Calculated properties

* iridium monosilicide (IrSi) [P2_13, #198], (001) slab, t_film = 4.7 Å: DFT-PBEsol (remark: doubtful: the gap is so narrow that the bands may be crossed or inverted) calculated minimum direct band gap 0.305 eV
* Hg4SeS3 [P-43m, #215]: DFT-PBEsol enthalpy of mixing ΔH_mix from the F-43m end members HgS and HgSe 3.811 meV per atom
* rock-salt hafnium mononitride [Fm-3m, #225], (001) slab, t_film = 13.6 Å: DFT-PBEsol surface energy γ 1.71 J m-2
* In3SbP2 [I-4m2, #119]: DFT (r2SCAN) enthalpy of formation -0.27 eV atom⁻¹
* Ga3AlSb4 [P-43m, #215]: DFT-PBE (remark: doubtful) bulk modulus B_0 47 GPa
* calcite calcium carbonate, neutral calcium vacancy defect, vs. pure elements, 40 atoms/cell: MACE-MPA-0 (machine-learned potential) defect formation enthalpy ΔH_f 8.81 eV
* bismuth(III) telluride (Bi2Te3) [R-3m, #166]: PBE+D3(BJ) lattice constant a 4.389 Å, c 30.18 Å, volumetric mass density 7.924 g/cm3, avg. NN distance r_NN 3.105 Å, average interlayer spacing 10.06 Å; vs experimental value: a = 4.384, c = 30.45 Å (rhombohedral, X-ray powder diffraction), density = 7.65 g/cm³ (tellurobismuthite)
* Sn5Li2 [P4/mbm, #127], (100) slab, t_film = 10.2 Å: vdW-DF-cx surface energy γ 0.69 J m-2
* NbTaC2 [P-6m2, #187]: DFT-PBEsol average DOS within approximately ±0.2 eV of the Fermi level 0.441 states/eV per atom, Fermi-surface average of v_F 6.032 10⁵ m/s
* PbZnSSe [P3m1], In substituting for Pb (4-fold site), 1 in 8: PBE+D3(BJ) (remark: doubtful) net magnetic moment of the simulation cell (spin only) 0.141 Bohr magnetons, largest on-site spin moment 0.013 Bohr magnetons
* NbZrHf2O8 [C222, #21]: DFT-PBE calculated band-gap energy 0.00 eV
* AlBN2 [Imm2, #44]: PBE+D3(BJ) enthalpy of formation -0.94 eV atom⁻¹
* SnSiGe2 [P3m1], Ta substituting for Sn, 1 in 9: DFT-PBE lattice constant a 4.120 Å, c 6.937 Å, ⟨d⟩ from the doped site to its 4 NNs 2.529 Å, relative change in volume per atom -0.903 %
* gallium(III) nitride (GaN), (11-20) slab, t_film = 4.8 Å: DFT-PBEsol avg. NN distance r_NN 1.871 Å, slab thickness between the outermost nuclei 3.239 Å, minimum atomic pair distance r_min 1.840 Å
* ZrHf4S10 [C2/m, #12], nanosheet, 1-layer-thick film: DFT (LDA) ionization potential 6.41 eV
* Ta3NbSe16I2 [F222]: DFT-PBEsol volumetric mass density 6.297 g/cm3, avg. NN distance r_NN 2.523 Å, lattice constant a 12.76 Å, length of lattice vector b 13.31 Å, c 13.37 Å, average bond length from Ta to its 8 closest atoms 2.646 Å
* PtZr3S8 [R-3m, #166], neutral interstitial oxygen atom, vs. pure elements, 24 atoms/cell: SevenNet-l3i5+D3(BJ) (machine-learned potential) defect formation enthalpy ΔH_f 2.01 eV
* TaTi2Si3C6 [P3m1]: PET-OMAD-S (machine-learned potential) enthalpy of formation -0.11 eV atom⁻¹
* GaInSe2 [R3m, #160], lead dopant on an indium site, site fraction 1/7: PBE+D3(BJ) lattice constant a 3.915 Å, c 24.43 Å, ⟨d⟩ from the doped site to its 4 NNs 2.800 Å, relative change in volume per atom 1.413 %
* BiY4Sb3 [Pm-3m, #221]: DFT (r2SCAN) Debye temperature from elastic wave velocities 263.5 K
* RuSi2 [Fm-3m, #225]: PET-OMat-S (machine-learned potential) average volume per atom 15.3 Å³/atom
* tetragonal tungsten silicide, (001) slab, t_film = 11.7 Å: rev-vdW-DF2 electron work function 4.67 eV; vs experimental value: WSi2 (I4/mmm): work function = 4.62 eV
* Ga2SeS [P3m1]: r²SCAN+D3(BJ) calculated largest energy gap near the Fermi level 1.565 eV, calculated energy of the lowest unoccupied state relative to the highest occupied state 1.565 eV
* AlGaPSb [R3m, #160], (11-20) slab, t_film = 4.1 Å: DFT-PBEsol EA 3.74 eV
* MnFe3 [P-6m2], (11-20) surface, 3.7 Å film: SevenNet-0 (machine-learned potential) surface energy γ 2.19 J m-2
* ZrHfCN [R3m, #160], (11-20) slab, t_film = 4.9 Å: SevenNet-0 (machine-learned potential) surface energy γ 2.81 J m-2
* zinc-blende ZnS, (110) slab, t_film = 7.6 Å: DFT (LDA) (remark: doubtful: it includes the strain energy of another functional's geometry) surface energy γ 0.65 J m-2
* ZnCd3O4 [P-43m], In substituting for Zn, 1 in 4: DFT-PBEsol calculated energy of the lowest unoccupied state relative to the highest occupied state 0.000 eV
* MnCoFe2 [P4/mmm, #123], (110) slab, t_film = 7.8 Å: DFT (r2SCAN) calculated band-gap energy 0.00 eV
* zinc-blende aluminium nitride: LAK average volume per atom 10.5 Å³/atom; vs experimental value: AlN (P63mc): volume = 10.43 Å³/atom (diffraction)
* NbTaLi2O6 [R3, #146]: DFT-PBEsol volumetric mass density 6.062 g/cm3, avg. NN distance r_NN 1.932 Å, average bond length from Nb to its 6 closest atoms 1.991 Å, average bond length from Ta to its 6 closest atoms 1.994 Å
* InBPSb [P3m1, #156], (11-20) slab, t_film = 5.8 Å: DFT-PBEsol calculated band-gap energy 0.19 eV